According to r2SCAN, the (110) surface of Zr5CrSb2 [I4/mcm] has a γ_surf of 1.3 J/m2.

According to the study of a defect (r²SCAN+rVV10, along one configuration coordinate), a Ge_{Se} center in ordered Mg0.8Cd0.2Se [P3m1, trigonal] has a HR factor of the defect of 138.3.

According to r2SCAN, Sr2CuSi2O7 [P-42_1m, tetragonal] has a bulk modulus B0 of 96 GPa.

At the r2SCAN level, tI32-BaGe3 (spin polarization neglected) shows an atomic volume of 25 Å^3/atom.

At the r2SCAN level, CdZr3N4 [I4/mmm, tetragonal] shows a formation energy per atom of -1.4 eV/atom.

According to r2SCAN, a dilute Rh solute in ScHf5N4 [C2/m] has an E_sol(Rh_Hf) of 1.48 eV, a solution energy of Rh on the Hf site at saturation of 3.40 eV and a relaxation volume of Rh on the Hf site of -4.8 Å³.

According to the study of doping limits (r²SCAN, against HSE06's band edges), orthorhombic yttrium molybdate [Pbcn, orthorhombic] has an EF − EV at the p-type doping limit of 1.75 eV.

According to HSE06, SrAl2Te2Se2 [Cccm, orthorhombic] has a calculated E_gap of 2.9 eV.

At the r2SCAN level, Ti5VIr6 [Immm] shows a formation energy per atom of -0.9 eV/atom.

At the r2SCAN level, Li3Cu8(1-10) [P-1, triclinic] shows a γ_surf of 1.1 J/m2.

According to r²SCAN+rVV10, Y4In2O(001) [I4/mmm, tetragonal] has a γ_surf of 0.9 J/m2.

At the r²SCAN+rVV10 level, a neutral Sb vacancy in YSbSe3 [Pnma] shows a vacancy-induced change in total magnetic moment of 0.00 μ_B.

At the HSE06 level, CaSb2H2F14 [P2_1/c, monoclinic] shows a calculated E_gap of 7.5 eV.

At the r²SCAN+rVV10 level, the (101) surface plane of RbCdCl3 (rubidium cadmium chloride) [Pnma, orthorhombic] shows a γ_surf of 0.3 J/m2.

At the r2SCAN level, Mg3Al14O24(20-1) [Cm, monoclinic] shows a γ_surf of 1.7 J/m2.

According to r2SCAN, Mg4SiS6 [Cc, monoclinic] has a theoretical density of 2.23 g/cm³, an energy above the lowest-energy combination of other phases of 44 meV per atom and a cohesive energy of 4.06 eV/atom.

At the r²SCAN+rVV10 level, Tl2BaO2 [R-3m, rhombohedral] shows an atomic volume of 22 Å^3/atom.

At the r²SCAN+rVV10 level, CdInAlS4(121) [I-4, tetragonal] shows a γ_surf of 0.7 J/m2.

At the r2SCAN level, Sc4V23GaGe24(010) [C2, monoclinic] shows a γ_surf of 1.6 J/m2.

According to rev-vdW-DF2, InTe2Se [P2_1/m, monoclinic] has a net spin moment of 0.0 μB/atom.

At the r2SCAN level, Ba3Er2O5Br2 [I4/mmm] shows a theoretical density of 6.55 g/cm³ and an energy above the lowest-energy combination of other phases of -2 meV per atom.

At the r2SCAN level, ordered In0.5Ga0.5N(120) [Pmc2_1, orthorhombic] shows a γ_surf of 1.6 J/m2.

According to r2SCAN, YHf2N3(10-1) [C2/m, monoclinic] has a r2SCAN-calculated energy of nondissociative adsorption of CH4 of -0.15 eV.

According to RPBE, L12 Cu3Au(110) has an electron work function of 4.4 eV.

According to r²SCAN+rVV10, CdGa4P4S [R3m, rhombohedral] has a theoretical density of 4.35 g/cm³, an energy above the lowest-energy combination of other phases of 20 meV per atom and a cohesive energy of 3.62 eV/atom.

According to r2SCAN, SrLa3MgAlO8 [Amm2, orthorhombic] has an atomic volume of 13 Å^3/atom.

Measurements on Na2SrMnV2O8 (P21/c) find a volume of 13.29 Å³/atom (293 K, diffraction). At the r²SCAN+U level, Na2SrMnV2O8 [P2_1/c, monoclinic] shows an atomic volume of 13 Å^3/atom.

According to the study of a defect in HSE06 (with r²SCAN's lattice and size correction), vanadium replacing In in InAl2N3 [Cmc2_1, orthorhombic] has a donor level below the CBM (HSE06) of 1.64 eV and a HSE06 energy separation between the deepest defect level and the nearest band edge of 1.64 eV.

At the r2SCAN level, the (10-13) surface of MgHf2N3 [P-3m1] shows an electron work function of 2.9 eV.

According to r²SCAN+rVV10, Ba5In2O2(111) [C2/m, monoclinic] has a γ_surf of 0.5 J/m2.

According to r²SCAN+rVV10, Ti2Zn3Al3 [Pmmm, orthorhombic] has an atomic volume of 15 Å^3/atom.

At the r2SCAN level, CdBeS2 [Pna2_1, orthorhombic] shows a modulus of rigidity of 35 GPa and a Young's modulus of 90 GPa.